Q: What does DFT-PBE give for a (010) slab of RhRu3 (Pmmn) (6.5 Å slab)?
A: The surface energy σ is 2.48 J/m².

Q: What does DFT-PBEsol give for TiZrPb2O6 (P4/mmm)?
A: The orientationally averaged effective hole mass (harmonic average) is 0.431 m₀.

Q: What does SevenNet-0 (machine-learned potential) give for Ti substituting for Zr (Ti(Zr)) in ordered Hf0.75Zr0.25N (Pm-3m) (1 out of 4)?
A: The ΔE_sub is -0.25 eV.

Task: estimate the MACE-MPA-0 (machine-learned potential) result for a (001) slab of ordered NiGe0.5Si0.5 (P2_1/m) (17.0 Å slab).
Answer: surface energy σ 1.30 J/m²

Task: estimate the DFT-r2SCAN result for a freestanding sheet of GaIn5Te6.
Answer: orientationally averaged effective hole mass (harmonic average) 8.485 m₀

Q: What does PBE+D3(BJ) give for a freestanding sheet of 2H-TaS2 (number of layers: 5)?
A: The electron work function is 5.94 eV.
Measurements on TaS2 (P63/mmc) find a work function of 5.6 eV.

Task: estimate the DFT-r2SCAN result for ordered CdSe0.5Te0.5 (R3m).
Answer: computed widest band gap in the vicinity of the Fermi level 0.592 eV and computed HOMO-LUMO gap 0.592 eV

Task: estimate the PET-MAD-S 1.6 (machine-learned potential) result for Ga2In2SbP3 (Fmm2).
Answer: incompressibility 63 GPa